| formula | space group | system | theory | remark | result | measured |
|---|---|---|---|---|---|---|
| ordered PtGe0.5Si0.5 | - | (001)-oriented slab, slab thickness of about 11 Å, surface indexed in the ordered cell | r²SCAN | - | DOS within ~0.2 eV of EF 0.354 states/eV per atom | - |
| monoclinic Ru5Rh2(100) slab | C2/m, no. 12 | 13.2-Å-thick slab | r²SCAN | - | DOS within ~0.2 eV of EF 1.159 states/eV per atom | - |
| δ-WN(11-20) slab | P-6m2, no. 187 | 8.6-Å-thick slab | r2SCAN+rVV10 | - | DOS within ~0.2 eV of EF 0.454 states/eV per atom | - |
| orthorhombic CoFe(100) slab | Cmmm, no. 65 | 7.1-Å-thick slab | GGA-PBE | - | DOS within ~0.2 eV of EF 1.016 states/eV per atom; near-EF spin polarization -79.04 %; max. atomic spin moment ms 2.939 μ_B | - |
| monoclinic CoAl5(001) slab | P2/m, no. 10 | 6.5-Å-thick slab | GGA-PBE | - | DOS within ~0.2 eV of EF 0.594 states/eV per atom | - |
| HfZrN2 | Pmmn | (100) surface, 4.7 Å film | GGA-PBEsol | - | DOS within ~0.2 eV of EF 0.611 states/eV per atom | - |
| hexagonal LiZn3(0001) slab | P63/mmc, no. 194 | 8.7-Å-thick slab | r²SCAN | - | DOS within ~0.2 eV of EF 0.290 states/eV per atom | - |
| anatase IrO2(110) slab | I41/amd, no. 141 | 6.8-Å-thick slab | GGA-PBEsol | - | DOS within ~0.2 eV of EF 0.729 states/eV per atom | - |
| orthorhombic PtCu4(001) slab | Immm, no. 71 | 6.6-Å-thick slab | GGA-PBE | - | DOS within ~0.2 eV of EF 0.458 states/eV per atom | - |
| CoPtGe2 | Pmn21 | - | r2SCAN+rVV10 | doubtful | DOS within ~0.2 eV of EF 0.206 states/eV per atom | - |
| Pd | - | (10-10)-oriented slab, ~9 Å thick, outermost Pd replaced by Cu | WC | - | DOS within ~0.2 eV of EF 0.776 states/eV per atom | - |
| tetragonal Cu3Se2(100) slab | P-421m, no. 113 | 12.5-Å-thick slab | rVV10 | - | DOS within ~0.2 eV of EF 0.679 states/eV per atom | - |
| tetragonal NbS2(100) slab | P42/mnm, no. 136 | 6.0-Å-thick slab | DFT-LDA | - | DOS within ~0.2 eV of EF 0.604 states/eV per atom | - |
| TiTaS2 | Imm2 | (100) surface, 9.8 Å film | GGA-PBEsol | - | DOS within ~0.2 eV of EF 0.918 states/eV per atom | - |
| orthorhombic Co2Cu2Al(110) slab | Imm2, no. 44 | 6.2-Å-thick slab | DFT-LDA | - | DOS within ~0.2 eV of EF 0.851 states/eV per atom; near-EF spin polarization -47.48 %; max. atomic spin moment ms 1.523 μ_B | - |
| C54 TiGe2(010) slab | Fddd, no. 70 | 10.7-Å-thick slab | r²SCAN | - | DOS within ~0.2 eV of EF 0.460 states/eV per atom | - |
| Sc3In | - | (111) film, about 8 Å thick, with Al for the outermost In | GGA-PBE | - | DOS within ~0.2 eV of EF 1.496 states/eV per atom | - |
| tetragonal MnGaSn | P4/nmm, no. 129 | - | GGA-PBEsol | - | DOS within ~0.2 eV of EF 0.524 states/eV per atom; near-EF spin polarization 3.71 %; max. atomic spin moment ms 2.361 μ_B | - |
| TaNb3 | Fm-3m | - | r²SCAN | - | DOS within ~0.2 eV of EF 1.417 states/eV per atom; average vF 5.494 10⁵ m/s | - |
| LaNi2Ge2 | I4/mmm | (100) surface, 4.2 Å film | GGA-PBEsol | - | DOS within ~0.2 eV of EF 0.900 states/eV per atom | - |
| trigonal Si2CGe | P3m1, no. 156 | - | GGA-PBE | - | DOS within ~0.2 eV of EF 0.217 states/eV per atom | - |
| rock-salt YBi | Fm-3m | (001) surface, 15.8 Å film | GGA-PBE | - | DOS within ~0.2 eV of EF 0.144 states/eV per atom | - |
| orthorhombic TaW2(001) slab | Fmmm, no. 69 | 6.8-Å-thick slab | r²SCAN | - | DOS within ~0.2 eV of EF 0.810 states/eV per atom | - |
| orthorhombic ordered NiGe0.5Si0.5(010) slab | Pmc21, no. 26 | 17.2-Å-thick slab | r²SCAN | - | DOS within ~0.2 eV of EF 0.416 states/eV per atom | - |
| PdAu3 | I4/mmm | (100) surface, 4.1 Å film | WC | - | DOS within ~0.2 eV of EF 0.472 states/eV per atom | - |
| trigonal TiS2 | P-3m1, no. 164 | two-dimensional (2D) nanosheet, number of layers: 2 | DFT-LDA | doubtful | DOS within ~0.2 eV of EF 0.168 states/eV per atom | - |
| FeNiB | - | (010)-oriented slab, ~8 Å slab cut parallel to {100} of the tetragonal parent structure, with Mn occupying the outermost Fe sites | r²SCAN | - | DOS within ~0.2 eV of EF 0.406 states/eV per atom; near-EF spin polarization -45.42 %; max. atomic spin moment ms 3.473 μ_B | - |
| fcc Co | - | - | revPBE | - | DOS within ~0.2 eV of EF 1.119 states/eV per atom; average vF 3.848 10⁵ m/s; near-EF spin polarization -73.43 %; max. atomic spin moment ms 1.690 μ_B | Co (cubic close-packed (fcc), nanocrystalline, Fm-3m): ordered moment 1.8 μB (film, 21.6 nm, for Co, 300 K, SQUID magnetometry) |
| orthorhombic PdNiGeSi(100) slab | Pmn21, no. 31 | 5.1-Å-thick slab | AM05 | - | DOS within ~0.2 eV of EF 0.405 states/eV per atom | - |
| TiMo3N2 | Imm2 | (100) surface, 8.5 Å film | GGA-PBE | - | DOS within ~0.2 eV of EF 0.793 states/eV per atom | - |
| Ni | Fm-3m | (001) surface, 8.7 Å film | GGA-PBE | - | DOS within ~0.2 eV of EF 1.647 states/eV per atom; near-EF spin polarization -79.02 %; max. atomic spin moment ms 0.713 μ_B | - |
| AuAg | - | (11-20)-oriented slab, approx. thickness: 9 Å, orientation: {110} (parent cubic basis) | WC | - | DOS within ~0.2 eV of EF 0.323 states/eV per atom | - |